- EuGe2-type BaSi₂, +1.8% shear strain between [0001] and [1-100]: HSE06 average DOS within approximately ±0.2 eV of the Fermi level 0.203 states/eV per atom, average Fermi velocity 6.230 10⁵ m/s, E(ε) − E(0) 1.345 meV atom⁻¹, stress in shear 0.936 GPa
- Sr₂Cd₂In₆O₁₂Te (space group Fmm2): PBEsol (remark: doubtful: the cell and its end members may not have kept one structure) alloy formation enthalpy from the I4̄3m parent compounds Sr₄In₆O₁₂Te and Cd₄In₆O₁₂Te -0.498 meV atom⁻¹
- Ti₂AgCuAl₂ (space group P6̄m2): TM atomic volume 15.4 Å³/atom
- Ga₄AsPSb₂ (space group I4̄): PBEsol computed electronic band gap 0.46 eV
- Ti₄AgSiN₂ (space group P6̄m2): HSE06 average DOS within approximately ±0.2 eV of the Fermi level 0.318 states/eV per atom, Hill-averaged shear modulus GH 87.84 GPa, E_VRH 225.4 GPa, single-crystal elastic constant C11 314.2 GPa, single-crystal elastic constant C12 106.9 GPa, single-crystal elastic constant C13 100.3 GPa
- WMoS₃Se (space group P3m1), at 1 GPa: r2SCAN+rVV10 computed electronic band gap 0.71 eV
- CsYTe₂ (space group P6₃/mmc): r2SCAN theoretical density 4.980 g/cm3, nearest-neighbor distance averaged over all atoms 3.292 angstrom, a-axis length 4.540 angstrom, lattice parameter c 17.82 angstrom, Y-site bond length averaged over the 6 nearest neighbours 3.120 angstrom
- TiZrSn₂As₂ (space group P4mm): PBEsol average DOS within approximately ±0.2 eV of the Fermi level 0.468 states/eV per atom
- Ta₂WNb (space group F4̄3m): PBEsol (remark: without LO-TO splitting) highest optical phonon frequency at Γ 217 cm^-1
- rhombohedral BN: rev-vdW-DF2 (remark: doubtful: two programs disagree under rev-vdW-DF2) direction-averaged lattice contribution to the thermal conductivity at room temperature 207.2 W/(m·K), κ_lat ⊥ c at room temperature 306.7 W/(m·K), lattice contribution to the c-axis thermal conductivity at room temperature 8.371 W/(m·K), average κL at room temperature (isotopically pure) 255.5 W/(m·K) [experiment: BN (adamantine): thermal conductivity 760 W/(m K) (single crystal, 298 K); BN (hexagonal (α-BN), P63/mmc): thermal conductivity 2.9 W/(m K) (along c); BN (hexagonal, P63/mmc): thermal conductivity 400 W/(m K) (in the basal plane, 298 K, bulk, approximate)]
- In₂Al₄P₃Bi₃ (space group P3m1), on the lattice of In2Al4P3Sb3: HISS+SOC (remark: doubtful: the gap is so narrow that the bands may be crossed or inverted) computed smallest direct gap 0.136 eV
- Mg₃BN₃ (space group P4/mmm), -1.5% biaxial strain in the (001) plane: PBEsol (remark: without LO-TO splitting) highest optical phonon frequency at Γ 1755 cm^-1
- Zn₆MgS₆Se (space group R3m): r2SCAN+rVV10 computed smallest direct gap 2.289 eV
- Hf₂ZrTe₃H₆ (space group Cm): PET-OMAD-S (machine-learned potential) lowest zone-center optical phonon frequency (negative if imaginary) 119.8 cm^-1
- La₄BiSbO₄ (space group Cmmm): HISS average DOS within approximately ±0.4 eV of the Fermi level 0.136 states/eV per atom, highest zone-center phonon frequency of the computed cell 549.8 cm^-1
- TaNbRuN₃ (space group Amm2): vdW-DF-cx (remark: doubtful: it includes the strain energy of another functional's geometry) E_f -0.93 eV per atom
- kesterite-type Cu₂HgSnS₄: HSE06 computed electronic band gap 0.62 eV [experiment: Cu2HgSnS4 (I-42m): band gap 0.9 eV (powder, diffuse reflectance)]
- Sr₂MnO₃ (space group Immm): rMS-RPBEl average DOS within approximately ±0.2 eV of the Fermi level 0.121 states/eV per atom, degree of spin polarisation around EF 8.34 %, max. atomic spin moment ms 3.281 Bohr magnetons
- LuBr2I (space group Cmcm): PBEsol atomic volume 30.6 Å³/atom
- VNbSiGe (space group Pmm2): HSE03 vt (polycrystal) 3.139 km/s, elastic Debye temperature θD 425.0 K
- CsK2ScP2O8 (space group P-3m1): vdW-DF3-opt1 atomic volume 14.4 Å³/atom [experiment: volume 14.72 Å³/atom (293 K, diffraction)]
- CaSr₃S₄ (space group P4/mmm), -1.5% biaxial strain in the (100) plane: r2SCAN+D3(BJ)-ATM computed smallest direct gap 2.752 eV
- MnAu₂Ga (space group Fm3̄m), +1.2% uniaxial strain along [110]: PBEsol average DOS within approximately ±0.2 eV of the Fermi level 0.402 states/eV per atom, average Fermi velocity 7.877 10⁵ m/s, degree of spin polarisation around EF -18.34 %, max. atomic spin moment ms 3.837 Bohr magnetons
- GaSe₂ (space group P1̄): r2SCAN+D3(BJ) (remark: doubtful) b 5.290 angstrom